First-principles data

Formula & Space group & System & measured & Functional & Remark & Volume [Å³ per atom] \\
\hline
L12 ZrAl$_{3}$ & Pm$\bar{3}$m & - & ZrAl3 (I4/mmm): volume = 17.34 Å³/atom (diffraction) & PBEsol & - & 17 \\
MnFe$_{3}$ & Pmma & - & - & PBEsol & - & 11 \\
BaZrO3 & I4/mcm & - & BaZrO3 (Pm-3m): volume = 14.73 Å³/atom (diffraction) & optPBE-vdW & - & 15 \\
Cu$_{3}$As$_{2}$O$_{8}$ & P$\bar{1}$ & -1.5% [100] uniaxial strain & unstrained Cu3As2O8 (P21/c): volume = 11.89 Å³/atom (diffraction) & PBEsol & not the ground state & 12 \\
MgMnRu$_{2}$ & R$\bar{3}$m & - & - & PBEsol & - & 13 \\
SrMg$_{2}$Ir$_{4}$Si$_{4}$ & I$\bar{4}$2m & -3% [100] uniaxial strain & - & PBEsol & - & 18 \\
CoNiAl2 & Fm-3m & - & - & HSE06 & - & 12 \\
C$_{10}$H$_{6}$Br$_{2}$N$_{2}$O$_{4}$ & P$\bar{1}$ & - & - & r²SCAN+D3(BJ) & - & 12 \\
TaSiGe & P3112 & -2.4% uniaxial strain along [0001] & - & PBEsol & - & 15 \\
PuGe$_{3}$ & Pm$\bar{3}$m & - & - & OFR2 & not the ground state & 19 \\
Ti$_{3}$Mo$_{4}$ & I4/mmm & biaxially strained by -1.6% in the (001) plane & - & r2SCAN & - & 16 \\
Ba2NiO2F2 & I4/mmm & - & - & PBEsol & - & 16 \\
Cu$_{7}$Cd & Fm$\bar{3}$m & at 20 gigapascals & - & PET-MAD-S 1.6 (machine-learned potential) & - & 11 \\
ScZr$_{4}$TiPb$_{4}$ & P4/m & - & - & PBEsol & - & 23 \\
tetragonal LaVO$_{4}$ & - & biaxially strained by +0.75% in the (001) plane & unstrained LaVO4 (P21/c): volume = 13.90 Å³/atom (293 K, diffraction) & r2SCAN & - & 15 \\
Zr$_{3}$S$_{4}$Te$_{2}$ & P3m1 & at 3 gigapascals & - & rev-vdW-DF2 & - & 23 \\